Computed values

LaAu3 in Cmcm by r2SCAN -> net moment 0.00 μB/atom
Cu1 Fe2 S3 in Cc, no. 9 by r2SCAN -> net moment 0.00 μB/atom
CsCl-type CaTl by PBE -> net moment 0.00 μB/atom
Bi1 Cu1 Eu1 in P6$_3$/mmc, no. 194 by r2SCAN -> net moment 2.34 μB/atom; vs experimental value: saturation moment per atom = 2.43 μB (hexagonal ZrBeSi-type, single crystal, in a saturating field, along c, 2 K, isothermal magnetisation up to 16 T)
UVB4 in Pbam by r2SCAN (remark: the magnetic order is undecided) -> net moment 0.33 μB/atom
TlBiFeO3Cl in P4/nmm by r2SCAN+U -> net moment 0.00 μB/atom
BaWO4 in P21 by PBE0 -> net moment 0.00 μB/atom
Cs2 F6 Pb1 in Amm2, no. 38 by HSEsol -> net moment 0.00 μB/atom
Ba1 Li1 P1 in P$\bar{6}$m2, no. 187 by r2SCAN -> net moment 0.00 μB/atom
Rb3 Te4 W1 in Cmcm, no. 63 by r2SCAN+rVV10 -> net moment 0.12 μB/atom
Ac3 As5 Zr1 in P6$_3$/m, no. 176 by r2SCAN -> net moment 0.00 μB/atom
CoFe4GaO8 in P2/m by r2SCAN+U -> net moment 1.14 μB/atom
Rh2 Si1 in Pnma, no. 62 by r2SCAN -> net moment 0.00 μB/atom
Mg1 O6 Rb1 in R$\bar{3}$, no. 148 by r2SCAN -> net moment 0.38 μB/atom
N1 Os1 Re3 in P$\bar{6}$m2, no. 187 by r2SCAN -> net moment 0.00 μB/atom
Cs2 H1 I1 O1 in P2$_1$/m, no. 11 by r2SCAN+rVV10 -> net moment 0.00 μB/atom
Ce1 Cl6 Rb2 in Fm$\bar{3}$m, no. 225 by PBE -> net moment 0.00 μB/atom
MgAl2O4 spinel in Fd-3m by r2SCANh -> net moment 0.00 μB/atom
Hg1 Li3 Se3 Tl1 in P222$_1$, no. 17 by r2SCAN+rVV10 -> net moment 0.00 μB/atom
Hf2 La1 Na1 S6 in C2/m, no. 12 by r2SCAN -> net moment 0.00 μB/atom
Dy5 Tl4 in P6$_3$/mcm, no. 193 by PBE (remark: 4f moments left out) -> net moment 0.00 μB/atom
CsAgBi2O4 in C2/m by r2SCAN -> net moment 0.00 μB/atom
Mn3 P2 Ti1 in P2$_1$/m, no. 11 by r2SCAN (remark: the magnetic order is undecided) -> net moment 0.00 μB/atom
Ag9 Te6 Tl5 in P312, no. 149 by PBE -> net moment 0.00 μB/atom